Computed values

Nb1 Sn1 Ti2 (Fm-3m); HSE06 hybrid DFT; calculated Eg: 0.00 eV
NaAg2BiCl6 (R3); DD-r2SCANH; calculated Eg: 5.38 eV
Cs3 I12 Pb4 Rb1 (Pm); HSE06 hybrid DFT; calculated Eg: 3.16 eV
Al3 Co1 Ni1 Ru1 (P3m1); HSE12s; calculated Eg: 0.00 eV
Bi1 Cs1 F6 K2 (R3), under 6 GPa; evGW@r2SCAN; calculated Eg: 8.74 eV
Br6 Pb2 V1 (C2/m); HSE12s; calculated Eg: 3.08 eV
Ir1 Nb1 Ti2 (P4_2/mmc); r2SCAN meta-GGA; calculated Eg: 0.00 eV
C1 Si7 (Pmm2); HSE03; calculated Eg: 0.00 eV
K2 Na1 Sb1 (F-43m); HSE06 hybrid DFT; calculated Eg: 1.34 eV
Co3 Mo1 Ti4 (P4/mmm); HSE06 hybrid DFT; calculated Eg: 0.00 eV
In3GaSe4 (R3m), +3% biaxial strain in the (0001) plane, other dimensions held; r2SCAN+D3(BJ)-ATM; calculated Eg: 0.40 eV
Cu1 O2 Rb1 (Cmcm); TASK; calculated Eg: 1.49 eV
stannous iodide (P3m1), keeping the PbI2 lattice; GW (G0W0 from PBEsol); calculated Eg: 2.67 eV [observed: SnI2 (C2/m): optical gap = 2.57 eV (the direct exciton band, at 13 K, by polarised reflectivity, on a single crystal)]
BaPtSn (P-6m2); HSE06 hybrid DFT; calculated Eg: 0.00 eV
indium monobismuthide (P4/nmm), +1.6% (001) biaxial strain; HSE06 hybrid DFT; calculated Eg: 0.00 eV
B3 aluminium arsenide; r2SCAN+rVV10; calculated Eg: 1.75 eV [observed: band gap = 2.16 eV]
BaBi2B2O7 (R32); DFT (PBEsol); calculated Eg: 2.41 eV
CaScCu2Si2 (P-3m1); DFT (PBEsol); calculated Eg: 0.00 eV
Mo3 Nb2 Pt1 Ta2 (Pmmm); HSEsol; calculated Eg: 0.00 eV
Ca1 Cd2 Sb2 (P-3m1), under 2 GPa; M06-HF; calculated Eg: 5.33 eV
Mg5 S2 Te3 (I-4m2); DFT-LDA; calculated Eg: 2.05 eV
Mg2 O1 S1 (Cm); vdW-DF3-opt1; calculated Eg: 2.16 eV
P1 Se2 Zr2 (C2/m); DFT-LDA; calculated Eg: 0.00 eV
Pb3GeO6 (R-3); HSE06 hybrid DFT; calculated Eg: 1.10 eV
Cu1 P2 Zr1 (P4/nmm); HSE06 hybrid DFT; calculated Eg: 0.00 eV
RbKNaSb (P63mc); r2SCAN0; calculated Eg: 1.69 eV
MgCd2S2Te (Imm2); HSE06 hybrid DFT; calculated Eg: 2.03 eV
F4 Fe1 Li1 (Cmmm), [100] axis strained uniaxially by -0.8%; LDA+U; calculated Eg: 2.79 eV
K4 Ni1 S8 Sb2 (P-1), keeping the K4NiP2S8 lattice; GW (G0W0 from r2SCAN); calculated Eg: 2.48 eV
SnGe (P-6m2), +0.75% uniaxial strain along [0001]; r2SCAN meta-GGA; calculated Eg: 0.00 eV
Al1 Ga3 S2 Se4 (Cm); PBEsol+D3(BJ); calculated Eg: 1.93 eV
Al3 In1 N3 P1 (Pm), -0.75% (001) biaxial strain; HSE06 hybrid DFT; calculated Eg: 0.72 eV